compound	space group	case	theory	result	lab value
Cs2Te5	C2/m	-	DFT (r2SCAN)	cell parameter a 12.30 Å; b 9.591 Å; c 5.850 Å; calculated density 4.904 g/cm3; mean nearest-neighbour distance 3.142 Å; β angle of the conventional unit cell 117.5 °	-
C10H16N2O8Pd	P1	at 1.5 GPa	rVV10	cell parameter a 4.724 Å; b 5.042 Å; c 13.21 Å; calculated density 2.223 g/cm3; mean nearest-neighbour distance 1.148 Å; smallest first-neighbour distance of carbon 1.095 Å	C10H16N2O8Pd (P1): a = 4.886, b = 5.16, c = 13.365 Å (single crystal, 200 K, single-crystal X-ray diffraction, on the paper's own axes)
LiZrCoPb	F-43m	-	DFT (r2SCAN)	cell parameter a 6.348 Å; calculated density 9.460 g/cm3; mean nearest-neighbour distance 2.749 Å	-
Ba5V4NiO15	Cmmm	-	PBE+U	cell parameter a 5.671 Å; b 28.23 Å; c 4.024 Å	-
Cr3Si-type V3Pt	-	-	DFT (r2SCAN)	cell parameter a 4.783 Å; calculated density 10.56 g/cm3; mean nearest-neighbour distance 2.462 Å	a = 4.808 Å (cubic)
Pd4Cu3Ge	I4/mmm	+2.4% biaxial strain in the (001) plane	DFT (r2SCAN)	cell parameter a 4.427 Å; c 11.26 Å; calculated density 10.37 g/cm3; mean nearest-neighbour distance 2.612 Å; smallest first-neighbour distance of germanium 2.617 Å; maximum distance from Ge to its first-shell neighbors 3.130 Å	-
Ge2Bi2Te5	Cm	+1.6% biaxial strain in the (100) plane	hybrid DFT (HSE06)	cell parameter a 13.82 Å; b 6.231 Å; c 9.848 Å; calculated density 6.552 g/cm3; mean nearest-neighbour distance 2.836 Å; smallest first-neighbour distance of bismuth 2.925 Å	unstrained Ge2Bi2Te5 (trigonal, P-3m1): density 7.28 g/cm³ (87 K, calculated from lattice parameters)
Sr2MgNbO6	C2/m	-	DFT (r2SCAN)	cell parameter a 9.794 Å; b 5.650 Å; c 5.665 Å; calculated density 5.043 g/cm3; mean nearest-neighbour distance 2.115 Å; β angle of the conventional unit cell 125.3 °	-
Si4CSn3	Pmm2	-2% biaxial strain in the (001) plane	DFT (r2SCAN)	cell parameter a 3.854 Å; b 7.830 Å; c 5.680 Å; calculated density 4.655 g/cm3; mean nearest-neighbour distance 2.243 Å; smallest first-neighbour distance of silicon 1.917 Å	-
CuZnS2O8	C2/m	-	hybrid DFT (HSE06)	cell parameter a 7.861 Å; b 5.243 Å; c 6.639 Å; calculated density 3.900 g/cm3; mean nearest-neighbour distance 1.548 Å; β angle of the conventional unit cell 92.18 °	-
C18H22N2O4	P-1	-	HSE06+D3	cell parameter a 7.150 Å; b 7.232 Å; c 8.616 Å; calculated density 1.369 g/cm3; mean nearest-neighbour distance 1.120 Å	a = 7.216, b = 7.335, c = 8.845 Å (single crystal, 295 K, single-crystal X-ray diffraction, on the paper's own axes)
Sr2LiAgIn4Sn2	Amm2	-	DFT (r2SCAN)	cell parameter a 6.577 Å; b 6.543 Å; c 12.49 Å; calculated density 6.098 g/cm3; mean nearest-neighbour distance 2.903 Å	-